Calculated properties

The (010) surface of TlCu2Se2S (space group Cmc21) was studied in r²SCAN, where its surface energy σ equals 0.36 J m⁻².

Cu1 Si1 Ti1 (space group Pnma, No. 62) was studied in r²SCAN, where its ΔHf equals -0.57 eV/atom.

Within r2SCANh, orthorhombic MgB₁₂C₂ is found to have a theoretical smallest direct gap of 3.16 eV, a density of 2.73 g cm⁻³ and a decomposition energy (negative if stable) of -39 meV per atom.

Within HSE06, I2 Se1 Tl4 (space group Pbam, No. 55) is found to have a theoretical smallest direct gap of 1.62 eV.

Within PBEsol, a (001)-oriented surface of Ag2 Au3 (space group P4/m, No. 83) is found to have a surface energy σ of 1.18 J m⁻².

Ca1 O5 V2 (space group Pmmn, No. 59) was studied in r²SCAN, where its rigidity modulus equals 48.9 GPa and its modulus of elasticity in tension equals 122 GPa.

orthorhombic magnesium silicon nitride (space group Pna2₁, No. 33) was studied in fully quasi-harmonic phonons in HSE06 (with r2SCAN's k-mesh correction), where its mean linear thermal expansivity at T = 300 K from fully quasi-harmonic HSE06 phonons equals 3.7 10⁻⁶/K. Measurements on it find a linear thermal expansion coefficient of 3.82 10⁻⁶/K (polycrystal, 300 K).

Within r2SCAN+U, La5 O12 V2 (space group C2, No. 5) is found to have a density of 5.73 g cm⁻³ and a decomposition energy (negative if stable) of 26 meV per atom.

Within r2SCAN+rVV10, SrCaSi (space group Pnma) is found to have a rigidity modulus of 26 GPa and a modulus of elasticity in tension of 63 GPa.

Na2CaI4 (space group Cmmm) was studied in AFQMC on cohesion (against r2SCAN+rVV10), where its auxiliary-field quantum Monte Carlo correction to the cohesive energy equals -0.03 eV/atom.

Within r²SCAN, Ba1 F1 P1 Zn1 (space group P4/nmm, No. 129) is found to have a rigidity modulus of 34 GPa and a modulus of elasticity in tension of 86 GPa.

Within r²SCAN, N2 O1 Ti1 Zn2 (space group P2₁, No. 4) is found to have a mean atomic volume of 12.0 Å^3/atom.